Fe₂Ge₃ (iron germanide) in P-4c2, #116 by PBE+D3 → lattice constant a 5.487 Å, c 8.870 Å [experimental value: a = 5.585, c = 8.94 Å]
B2 cesium iodide by r2SCAN+D4 → lattice constant a 4.583 Å [experimental value: a = 4.567 Å (293 K, X-ray powder diffraction)]
CaFeSi₂O₆ in C2/c, #15 by PBE+D3 → lattice constant a 9.964 Å, lattice constant b 8.888 Å, c 5.199 Å, unit-cell angle β 103.67 ° [experimental value: a = 9.851, b = 9.021, c = 5.252 Å (powder XRD, on the paper's own axes)]
trigonal tellurium by r2SCAN meta-GGA → lattice constant a 4.622 Å, c 5.906 Å [experimental value: a = 4.457, c = 5.926 Å (α (γSe type), 298 K)]
α-CsCl in Pm-3m by r2SCAN meta-GGA → lattice constant a 4.140 Å [experimental value: a = 4.12 Å (cubic CsCl type, quoted experimental value)]
Ba2BiInS5 in Cmc21 by rev-vdW-DF2 → lattice constant a 4.179 Å, lattice constant b 18.317 Å, c 12.768 Å [experimental value: a = 4.253, b = 18.252, c = 12.685 Å (293 K, diffraction, on the paper's own axes)]
intermetallic YAu₃ in Pmmn, #59 by HSE06+D3 → lattice constant a 4.920 Å, lattice constant b 6.042 Å, c 5.043 Å
CdI2-type magnesium iodide in P-3m1, #164 by r2SCAN0 → lattice constant a 4.171 Å, c 7.170 Å [experimental value: a = 4.14 Å (CdI2 type)]
RbBiGeS₄ in P2₁/c, #14 by revTPSS → lattice constant a 6.595 Å, lattice constant b 6.837 Å, c 18.185 Å, unit-cell angle β 107.76 °
Ni₂Mo₃O₈ (nickel molybdenum oxide) in P6₃mc, #186 by BEEF-vdW → lattice constant a 5.801 Å, c 10.036 Å [experimental value: a = 5.757, c = 9.88 Å (300 K, powder diffraction)]
tetragonal BTO in P4mm, #99 by r2SCANh → lattice constant a 3.959 Å, c 4.115 Å [experimental value: a = 4.01 Å]
NaV₂O₄ (sodium vanadium oxide) in C2/c, #15 by HSE06+D3 → lattice constant a 11.496 Å, lattice constant b 5.754 Å, c 4.991 Å, unit-cell angle β 107.96 °